| crystal | space group | case | theory | theoretical bandgap [eV] | lab value |
|---|---|---|---|---|---|
| Mo2TeSe3 | P3m1 | start: r²SCAN | GW (G0W0@r²SCAN) | 1.05 | Mo2TeSe3 (alloy, P63/mmc): optical gap = 1.42 eV (1 layer, photoluminescence peak) |